Sr$_2$BiTaO$_6$ (space group R$\bar{3}$), +3% biaxial strain in the (0001) plane, other dimensions held / PBEsol / lowest Γ-point phonon frequency excluding acoustic modes (imaginary reported as negative) -47.09 1/cm / average high-frequency dielectric constant 5.602 / long-wavelength refractive index n$_∞$ averaged over polarisation directions 2.367 / birefringence Δn (n$_e$ − n$_o$) -0.071
MnP-type nickel monosilicide (space group Pnma), +1% biaxial strain in the (001) plane / PBE / lowest Γ-point phonon frequency excluding acoustic modes (imaginary reported as negative) 150.2 1/cm
ordered Si$_{0.5}$Ge$_{0.5}$ (space group R$\bar{3}$m) / PBE / lowest Γ-point phonon frequency excluding acoustic modes (imaginary reported as negative) 86.04 1/cm
GaAlN2 (space group P3m1) / PBEsol / lowest Γ-point phonon frequency excluding acoustic modes (imaginary reported as negative) 181.3 1/cm / average high-frequency dielectric constant 5.129 / long-wavelength refractive index n$_∞$ averaged over polarisation directions 2.265 / birefringence Δn (n$_e$ − n$_o$) 0.040; vs experimental value: Al0.5Ga0.5N (alloy, P63mc): electronic permittivity 4.4 (film, in the basal plane, infrared ellipsometry)
MgSnS$_2$ (space group P4/mmm) / PBE / lowest Γ-point phonon frequency excluding acoustic modes (imaginary reported as negative) 63.05 1/cm
CaF2-type nickel disilicide, -1.5% uniaxial strain along [001] / r²SCAN / lowest Γ-point phonon frequency excluding acoustic modes (imaginary reported as negative) 319.8 1/cm
PtRu$_2$GaAl$_2$ (space group Cmmm) / PET-OMat-S (machine-learned potential) / lowest Γ-point phonon frequency excluding acoustic modes (imaginary reported as negative) 95.57 1/cm
SrSc$_2$HfO$_6$ (space group Pmc2$_1$) / MACE-MPA-0 (machine-learned potential) / lowest Γ-point phonon frequency excluding acoustic modes (imaginary reported as negative) 87.88 1/cm